Pb2AlPd3Cl2 [Imm2]
functional: rev-vdW-DF2
remark: doubtful: the k-mesh, or the interpolation on it, may be too coarse
D(E) averaged from about 0.2 eV below to about 0.2 eV above E_F: 0.336 states/eV per atom

TlAlH4 [I4/mcm]
functional: r2SCAN
ΔH_f: 0.07 eV atom⁻¹

Ni4GeSi3 [R3], +1% equibiaxial strain in (0001), other strain components zero
functional: PW91
D(E) averaged from about 0.2 eV below to about 0.2 eV above E_F: 0.366 states/eV per atom

cubic perovskite AlYO3 [Pm-3m]
functional: SevenNet-0 (machine-learned potential)
bulk elastic modulus: 197 GPa
experiment: AlYO3 (GdFeO3-type perovskite, Pnma): bulk modulus 192 GPa (isothermal, from high-pressure compression)

MgGeF4 [Pmn21]
functional: LDA
average volume per atom: 10.9 A^3/atom

2H delafossite GaCuO2
functional: PBEsol
average volume per atom: 10.9 A^3/atom
experiment: GaCuO2 (R-3m): volume 11.32 Å³/atom (diffraction)

tausonite (TiSrO3)
functional: PBE
average volume per atom: 12.3 A^3/atom
experiment: volume 11.91 Å³/atom (diffraction)

ZnCdTe2 [P3m1], uniaxial strain ∥ [11-20]: +1.5%
functional: PBE0@PBE
theoretical minimum direct band gap: 2.220 eV